Simulation summary

According to DFT-PBEsol, a sheet of WSe2 has a lowest ω_opt(Γ) (< 0 if imaginary) of 173.4 cm-1.

According to DFT-r2SCAN, barium cuprate [Pmma] has an average volume per atom of 15.9 Å³/atom.

According to DFT-PBE, La₂Ru₆SiGe₃ [P6̄m2] (-1.2% biaxial strain in the (0001) plane) (remark: doubtful) has a ΔE vs. the undeformed cell of 4.016 meV per atom.

According to DFT-PBE, Ge₄S₃Se [R3̄m] (at 1.5 GPa) has a cell length a of 3.854 Å, a unit-cell parameter c of 37.74 Å, a ρ of 4.778 g/cc, a mean nearest-neighbor separation of 2.715 Å and a mean bond length between the Ge site and its 6 nearest neighbours of 2.725 Å.

At the r2SCAN+rVV10 level, the Pt-Ni-Cu compound Pt₃NiCu₈ [Pmmm] shows a DOS within ~0.4 eV of E_F of 0.548 states/eV per atom.

According to DFT-PBE, TiVSi₄ (titanium vanadium silicide) [Amm2] (+1.5% uniaxial strain along [001]) has a DOS within ~0.2 eV of E_F of 0.534 states/eV per atom, a ΔE vs. the undeformed cell of 1.204 meV per atom and a longitudinal stress in uniaxial tension (+) or compression (−) of 2.086 GPa.

According to DFT-PBEsol, InAlSb2 [R3m] (at 8 GPa) has an average volume per atom of 28.0 Å³/atom.

At the PBEsol0 level, SnGe₃S₂Se₂ [Pm] shows a calculated VBM–CBM gap of 1.93 eV.

According to GW (G0W0 from PBE), Ba₂TiSnO₆ (barium titanium tin oxide) [Fm3̄m] has a calculated direct band gap of 4.231 eV.

According to PBE+D3(BJ), InGaS₂ (indium gallium sulfide) [P6̄m2] has a lowest ω_opt(Γ) (< 0 if imaginary) of 24.93 cm-1.

At the DFT-PBE level, Sr₂HgB₂O₆ [R3̄m] (-3% biaxial strain in the (0001) plane) shows a ΔE vs. the undeformed cell of 18.41 meV per atom and an avg. in-plane stress (+ = tension) of -7.563 GPa.

According to DFT (LDA), MnFe [Pm-3m] (-1.5% uniaxial strain along [111]) has a DOS within ~0.2 eV of E_F of 1.195 states/eV per atom, a mean Fermi velocity ⟨v_F⟩ of 2.956 10⁵ m/s, a spin polarization P close to the Fermi level of 52.48 % and a highest spin moment of any atom of 1.600 Bohr magnetons.

According to PBE+D3(BJ), TaMoS₄ (tantalum molybdenum sulfide) [Cm] (-0.75% biaxial strain in the (100) plane) has a distance from molybdenum to the furthest atom in its first coordination sphere of 2.416 Å and a (100) out-of-plane strain of 0.234 %.

According to PET-OMAD-S (machine-learned potential), Li₂HfMoO₆ (lithium hafnium molybdenum oxide) [C2] (remark: without LO-TO splitting) has a highest optical phonon frequency at Γ of 745 cm-1.

According to PET-OMAD-S+D3(BJ) (machine-learned potential), Al2TeSe [R3m] (remark: without LO-TO splitting) has a highest optical phonon frequency at Γ of 444 cm-1.

At the HSEsol level, cubic strontium hafnium oxide [Pm3̄m] shows a calculated VBM–CBM gap of 5.14 eV. Experiment gives it a band gap of 6.1 eV (cubic perovskite).

According to GW (G0W0 from PBE), InGaAlP₃ (indium gallium aluminum phosphide) [Imm2] (+2% biaxial strain in the (001) plane) has a calculated VBM–CBM gap of 1.95 eV.

At the DFT-PBEsol level, fcc nickel shows a net spin moment of 0.67 μ_B/atom. In the lab, it shows a saturation moment per atom of 0.6 μB (bulk).

At the DFT-PBEsol level, the Mn-Fe compound MnFe₂ [Fmmm] shows a cell length a of 2.760 Å, a lattice parameter b of 3.911 Å, a unit-cell parameter c of 11.89 Å, a ρ of 8.619 g/cc, a mean nearest-neighbor separation of 2.394 Å and a minimum first-shell distance around Mn of 2.394 Å.

At the DFT-PBEsol level, ZrPtSi2 [Pmc21] shows an average volume per atom of 16.2 Å³/atom.

According to DFT-PBEsol, the Fe-Co-Ga compound Fe₂Co₃Ga [P4/mmm] (+3% biaxial strain in the (100) plane, other dimensions held) has a net spin moment of 1.63 μ_B/atom.

According to DFT-PBEsol, PtNi3Al4 [P4/mmm] (-1% biaxial strain in the (100) plane) has a DOS within ~0.2 eV of E_F of 0.393 states/eV per atom.

At the DFT (LDA) level, MgZn₂O₃ (magnesium zinc oxide) [Imm2] (+0.8% biaxial strain in the (001) plane) shows an average volume per atom of 11.5 Å³/atom.

According to DFT-PBE, LaAlSi (lanthanum aluminum silicide) [I4₁md] (+2% biaxial strain in the (001) plane) (remark: without LO-TO splitting) has a highest optical phonon frequency at Γ of 415 cm-1. In experiments on unstrained LaAlSi (body-centered tetragonal, LaPtGe-type, I41md), the highest zone-centre phonon is 422 cm⁻¹ (single crystal, 300 K, polarized Raman spectroscopy).

At the HSEsol level, In₂PAs [P4̄m2] shows a calculated direct band gap of 0.567 eV.

At the LDA+SOC level, ZnPb [P-6m2] shows a calculated VBM–CBM gap of 0.00 eV.

According to MACE-MPA-0 (machine-learned potential), a sheet of CaCdCl4 (on the lattice of CaZnCl4) (remark: without LO-TO splitting) has a highest optical phonon frequency at Γ of 276 cm-1.

According to rigid-ion Morse (force field), Mg₂Zn₃O₅ (magnesium zinc oxide) [R3m] (-1.6% biaxial strain in the (0001) plane) has an average volume per atom of 11.6 Å³/atom.

According to DFT-PBE, a sheet of WMoSe4 (+3% biaxial strain in its plane) has an electron affinity (EA) of 4.18 eV.

According to optB88-vdW, Hf₅S₆Se₂Te₂ [Cm] (+2% uniaxial strain along [100], other dimensions held) (remark: doubtful) has a DOS within ~0.4 eV of E_F of 0.112 states/eV per atom.

At the DFT-PBE level, Cu₃In₃Sb₂ (copper indium antimonide) [Pmm2] shows an average volume per atom of 23.0 Å³/atom.

At the DFT-PBE level, SnSi₃O₈ [Cmmm] (Cmm2 order) shows a calculated VBM–CBM gap of 3.06 eV.